Benchmark for perovskite KUO3

Formation energy
- calculated, DFT-r2SCAN: -3.201 eV/atom
- calculated, DFT-PBE: -2.896 eV/atom
- calculated, DFT-PBEsol: -2.879 eV/atom
- calculated, SevenNet-l3i5 (machine-learned potential): -2.918 eV/atom
- calculated, DFT-HSE06: -3.175 eV/atom
- calculated, TM: -2.992 eV/atom
- calculated, r2SCAN+U: -3.177 eV/atom
- measured: -1522.9 kJ/mol, or -3.1568 eV/atom (formation enthalpy, powder, 298.15 K, solution calorimetry)

Lattice constant a
- calculated, DFT-PBEsol: 4.285 Å
- measured: 4.29 Å (perovskite)
- measured: 4.293 Å (powder, diffraction)